Computed values

| Formula | Symmetry | Case | Functional | Result | experimental value |
|---|---|---|---|---|---|
| ScAlNb2Te6 | R-3m | - | r2SCAN+rVV10 | cell volume per atom 28 A^3/atom | - |
| orthorhombic K3SrF5 | Cmcm, orthorhombic | - | r2SCAN | E_f -3.3 eV/atom | - |
| tetragonal Co5Al4 | I4/mmm, tetragonal | double counting: fixed, bands: pbesol, kelvin: 600 | PBEsol+DMFT at 600 K with a fixed double counting | relative DMFT spectral weight of the magnetic ions at the poorer gap edge (taken as 0 for no gap or a gap set by a wide band) 0.00 % | - |
| monoclinic Nb3V2Ge | C2, monoclinic | - | r2SCAN | cell volume per atom 16 A^3/atom | - |
| monoclinic Mo3O5 | P2_1/c, monoclinic | - | r2SCAN+U | max. atomic moment 1.62 Bohr magnetons; magnetization 0.00 T | - |
| monoclinic Mg3VN2Se2 | P2_1, monoclinic | - | r2SCAN+rVV10 | calculated electronic band gap 0.7 eV | - |
| monoclinic Ag2SiO3(O2) | C2/m, monoclinic | - | r2SCAN | cell volume per atom 17 A^3/atom | - |
| rhombohedral Ti9N | R-3m, rhombohedral | - | r2SCAN | E_f -0.4 eV/atom | - |
| monoclinic Zn2Fe7O12 | C2/m, monoclinic | - | r2SCAN+U | net magnetization 0.2 μ_B/atom | - |
| monoclinic InTiO3 | P2/m, monoclinic | - | r2SCAN+U | mass per unit volume 5.36 g/cm^3; formation energy with respect to competing phases 142 meV/atom | - |
| trigonal Mn6W2O9 | P-31m, trigonal | - | r2SCAN+U | E_f -1.8 eV/atom | - |
| ZrBi2 | Pnnm | no spin | r2SCAN+rVV10 | cell volume per atom 27 A^3/atom | - |
| Co3Bi | P21/c | - | r2SCAN+rVV10 | cell volume per atom 17 A^3/atom | - |
| Nd2NiHfAs2F4 | P3m1 | - | HSE06 | Young's modulus calculated with HSE06 138 GPa; shear modulus (HSE06) 53 GPa; HSE06 bulk modulus 116 GPa; acoustic impedance 38.2 MRayl | - |
| K2V3O8 | P4bm | - | HSE06 | max. atomic moment 0.67 Bohr magnetons; magnetization 0.05 T; ferromagnetic stabilization energy relative to the lowest competing magnetic order 0.0 meV per magnetic atom | ordered moment = 0.72 μB (single crystal, for V, 1.6 K, single-crystal neutron diffraction) |
| KP3I4 | P-1 | - | r2SCAN+rVV10 | smallest principal value of the conduction-band effective mass tensor 0.39 m_0; largest principal value of the conduction-band effective mass tensor 2.38 m_0; splitting between the lowest and next conduction bands at the conduction band minimum 0.33 eV; smallest splitting between the lowest and next conduction bands near the conduction band minimum 0.22 eV; magnitude of the exchange splitting of the conduction band edge 0.00 eV; hole effective mass in the lightest direction 0.87 m_0 | - |
| orthorhombic Ti7Ni4SiB12 | Pmmm, orthorhombic | - | r2SCAN | E_f -0.9 eV/atom | - |
| cubic MnFe3 | Pm-3m, cubic | - | r2SCAN | max. atomic moment 3.72 Bohr magnetons; magnetization 0.71 T; magnitude of the spin polarisation P at the Fermi energy 86 %; ferromagnetic stabilization energy relative to the lowest competing magnetic order -23 meV per magnetic atom | - |
| tetragonal Bi2O(SO4) | I4_1/a, tetragonal | - | r2SCAN+rVV10 | cell volume per atom 17 A^3/atom | - |
| rhombohedral MgMo2CN2 | R-3m, rhombohedral | - | r2SCAN | net magnetization 0.0 μ_B/atom | - |
| ZrTiO4 | C2/c | - | the RPA on the rivals' mixture (on r2SCAN's orbitals) | RPA energy with respect to decomposition products -13 meV/atom | - |
| Cs5CuGe2S8 | Immm | - | r2SCAN | cell volume per atom 36 A^3/atom | - |
| triclinic FeSnSe3 | P-1, triclinic | - | HSE06+D3 | net magnetization 0.0 μ_B/atom | - |
| Ba2PdMoTe4 | P42/mcm | - | r2SCAN | calculated electronic band gap 0.0 eV | - |
| CaMg2Te3 | Cmc21 | - | r2SCAN | mass per unit volume 3.54 g/cm^3; cohesive energy of the solid 3.31 eV/atom | - |
| tetragonal Mn5PdPt4(111) | P4/m, tetragonal | - | r2SCAN | WF 4.4 eV | - |
| La2Tc3O9 | P-3c1 | - | the RPA on the spins' coupling (on r2SCAN+U's orbitals) | E_AFM − EFM (RPA) -322 meV per magnetic atom; RPA cation–anion–cation exchange constant -53.6 meV | - |
| tetragonal Lu2RuO6 | I4/mmm, tetragonal | - | r2SCAN | E_f -2.3 eV/atom | - |
| Ga2SiO3 | P1 | - | r2SCAN | E_f -2.0 eV/atom | - |
| orthorhombic Hf3N4 | Pnma, orthorhombic | - | r2SCAN | E_f -1.8 eV/atom | - |
| monoclinic RuIrO5 | P2_1/c, monoclinic | - | r2SCAN+rVV10 | cell volume per atom 11 A^3/atom | - |
| monoclinic Be2CoAl3O8 | P2_1/c, monoclinic | nonmagnetic calculation | r2SCAN+U | bulk modulus K 241 GPa | - |